{"compound": "wurtzite GaAs", "space_group": "P63mc", "experimental value": "GaAs (F-43m): shear modulus 46.6 GPa, Young's modulus 117 GPa", "method": "PBE", "arithmetic mean of the Voigt and Reuss shear moduli [GPa]": 39.96, "aggregate Young's modulus Y (VRH) [GPa]": 98.37, "elastic constant C11 [GPa]": 120.2, "elastic constant C12 [GPa]": 37.97, "elastic constant C13 [GPa]": 23.23}
{"compound": "FeNiO2", "space_group": "Fd-3m", "method": "PET-OMat-S (machine-learned potential)", "remark": "not the ground state", "arithmetic mean of the Voigt and Reuss shear moduli [GPa]": 35.43, "aggregate Young's modulus Y (VRH) [GPa]": 99.10, "ω_max(Γ) of the simulation cell [1/cm]": 498.9, "configurational energy (R-3m ordering taken as zero) [meV atom⁻¹]": 0.486, "ν_H": 0.398, "longitudinal acoustic velocity (polycrystalline average) [km/s]": 5.874}
{"compound": "AlN", "system": "fixed GaN cell", "experimental value": "unstrained AlN (P63mc): shear modulus 135 GPa (isotropic average of measured elastic constants), Young's modulus 345 GPa (bulk value), C11 410.5 GPa (single crystal, 300 K); unstrained AlN (wurtzite, P63mc): C12 149 GPa (298 K), C13 100 GPa (300 K)", "method": "PBEsol", "arithmetic mean of the Voigt and Reuss shear moduli [GPa]": 115.7, "aggregate Young's modulus Y (VRH) [GPa]": 273.9, "elastic constant C11 [GPa]": 319.2, "elastic constant C12 [GPa]": 80.09, "elastic constant C13 [GPa]": 48.59}
{"compound": "CuAu-ordered GaInSb2", "method": "r2SCAN+D3(BJ)", "arithmetic mean of the Voigt and Reuss shear moduli [GPa]": 27.20, "aggregate Young's modulus Y (VRH) [GPa]": 68.90, "structural energy difference relative to the P3m1 form [meV atom⁻¹]": -17.81, "ν_H": 0.266, "calculated Vickers hardness (empirical relation) [GPa]": 4.107, "longitudinal acoustic velocity (polycrystalline average) [km/s]": 3.888}